First-principles data

| formula | symmetry | system | lab value | functional | remark | result |
|---|---|---|---|---|---|---|
| intermetallic Cr3Pt5 | Cmmm | - | - | GGA-PBEsol | doubtful | near-Fermi-level density of states (DOS, window half-width ≈ 0.4 eV) 0.939 states/eV per atom; spin polarization around the Fermi energy 37.90 %; G_VRH 132.5 GPa; E_Hill 336.0 GPa; highest spin moment of any atom 2.570 μ_B; ν_H 0.268 |
| tetragonal Fe2B | I4/mcm | - | ordered moment = 1.9 μB (tetragonal CuAl2-type, for Fe) | LDA | - | near-Fermi-level density of states (DOS, window half-width ≈ 0.4 eV) 0.990 states/eV per atom; spin polarization around the Fermi energy -4.93 %; highest spin moment of any atom 1.658 μ_B |
| lanthanum rhodium germanide (LaRh4Ge2) | P42/mnm | neutral Rh vacancy, 28 atoms per supercell | - | optB88-vdW | - | near-Fermi-level density of states (DOS, window half-width ≈ 0.4 eV) 0.736 states/eV per atom |
| yttrium zinc rhodium germanide (YZnRhGe2) | I-4m2 | neutral Zn vacancy, 25-atom supercell, referenced to the pure elements | - | HSE | doubtful: it includes the strain energy of another functional's geometry | formation enthalpy 0.63 eV |
| intermetallic BaCa2Mg(110) surface | P4mm | slab thickness = 11.6 Å | - | PET-OMat-S (machine-learned potential) | - | E_surf 0.34 J/m2 |
| intermetallic MgRhCuSn(110) surface | F-43m | slab thickness = 4.4 Å | - | r2SCAN+SOC | doubtful: it includes the strain energy of another functional's geometry | E_surf 0.95 J/m2 |
| CsCl-type FeAl | - | Ta incorporated on the Fe sublattice, 1 out of 16 | - | GGA-PBEsol | - | substitutional energy 1.29 eV |
| Ag2HgSiS3Se | Cm | Fe incorporated on the Si sublattice, 1 out of 4 | - | HSE | - | calculated largest energy gap near the Fermi level 1.064 eV; calculated HOMO-LUMO energy gap ΔE_HL 0.000 eV; total spin moment per cell 4.004 μ_B; highest spin moment of any atom 3.750 μ_B |
| ordered Ba0.5Sr0.5 | Fd-3m | - | - | r2SCAN+SOC | - | E_form 0.00 eV atom⁻¹ |
| magnesium cadmium zinc telluride (MgCdZn2Te4) | P3m1 | - | - | r²SCAN | - | conduction-band effective mass 0.13 m₀ |
| nickel gallium sulfide (Ni2GaS3) | Cc | - | - | MACE-MPA-0 (machine-learned potential) | - | B_0 79 GPa |
| sodium lithium platinum oxide (Na2Li2PtO4) | Cm | - | - | MACE-MPA-0 (machine-learned potential) | doubtful: the cell and its end members may not have kept one structure | mixing enthalpy with respect to I4/m Li4PtO4 and I4/m Na4PtO4 37.38 meV per atom |
| intermetallic CaLaCo4 | F-43m | neutral Ca vacancy, 24-atom supercell, referenced to the pure elements | - | r2SCAN+rVV10 | - | formation enthalpy 0.16 eV |
| americium phosphide (AmP) | Fm-3m | (001) surface, slab thickness = 11.3 Å | - | GGA-PBEsol | - | WF 3.74 eV |
| strontium magnesium indium germanide (SrMg2InGe) | I4mm | Au incorporated on the Mg sublattice, 1 out of 10 | - | r²SCAN | - | substitutional energy -0.29 eV |
| ordered In0.5Al0.5P | I-42d | Cd incorporated on the In sublattice, 1 out of 8 | - | vdW-DF3-opt2 | - | substitutional energy 1.10 eV |